According to GGA-PBE, Si3C2Ge (P3m1) has a mean atomic volume of 13 Å³ per atom.

At the GGA-PBE level, rhenium tetraboride (ReB4) (Immm, orthorhombic) ((010)-plane biaxial strain: +2.25%, cell clamped out of plane) shows a ⟨dNN⟩ of 1.886 angstrom, a shortest Re–neighbor distance in the first coordination shell of 2.223 angstrom and a longest Re bond length in the first coordination shell of 2.332 angstrom.

At the LDA (VWN) level, a sheet of boron nitride (BN) (both in-plane lattice constants changed by +2.4%) shows a computed minimum direct band gap of 4.387 eV.

At the PBE+D3(BJ) level, NbW2MoS8 (Pmm2, orthorhombic) (under biaxial strain of +1% in the (010) plane) shows a longest Mo bond length in the first coordination shell of 2.425 angstrom and a strain perpendicular to the (010) plane of -0.248 %.

At the GGA-PBE level, La2ZnTi3O10 (I-4m2, tetragonal) ((001)-plane biaxial strain: +1%, cell clamped out of plane) shows a computed minimum direct band gap of 2.282 eV.

According to PBE+D3(BJ), WSSe (P-3m1, trigonal) (under biaxial strain of +1% in the (0001) plane) (remark: doubtful: the gap is so narrow that the bands may be inverted) has a CBM effective mass of 0.72 m0.

At the LDA level, gamma-indium monoselenide (R3m, rhombohedral) (+1.6% [11-20] uniaxial strain) (remark: doubtful: the gap is so narrow that the bands may be crossed or inverted) shows a computed bandgap of 0.1 eV. In experiments on unstrained InSe (γ, R3m), the band gap is 1.25 eV (single crystal, 298 K, PL peak energy, exfoliated multilayer flake about 20 nm thick, photoluminescence).

At the r²SCAN level, Ni8In3Bi (P-6m2, hexagonal) (under an applied pressure of 3 GPa) shows a mean density of states in a window of roughly ±0.4 eV centred on EF of 0.685 states/eV per atom.

At the WC level, B1 magnesium oxide (+2% [111] uniaxial strain) shows a CBM effective mass of 0.34 m0.

At the GW (G0W0@LDA) level, YScInN3 (P3m1, trigonal) shows a computed bandgap of 2.2 eV.

At the HSE06@PBE level, NiAs-type magnesium telluride (P6_3/mmc, hexagonal) (under biaxial strain of -1% in the (10-10) plane) shows a computed minimum direct band gap of 2.801 eV. In the lab, unstrained MgTe (F-43m) shows a band gap of 3.6 eV.

At the LDA+U level, NbVMoO8 (Cm, monoclinic) (+2% [001] uniaxial strain) shows a computed minimum direct band gap of 1.538 eV.

According to GLLB-SC, CdZnSe2 (P-4m2) has a computed minimum direct band gap of 1.525 eV. In experiments on CdZnSe2 (alloy, F-43m), the band gap is 2.1 eV (experimental value quoted from Adachi's 2009 compilation).

At the GGA-PBEsol level, HfTiSi2 (Cmmm, orthorhombic) shows a mean density of states in a window of roughly ±0.2 eV centred on EF of 0.532 states/eV per atom.

According to MS2, cubic perovskite BaFeO3 has a magnetic moment per atom of 0.7 μ_B/atom. Measurements on BaFeO3 (Pm-3m) find a saturation moment per atom of 0.7 μB (cubic perovskite, powder, in a saturating field, magnetisation).

At the GGA-PBEsol level, cubic rubidium hexafluorosilicate shows a mean atomic volume of 16 Å³ per atom.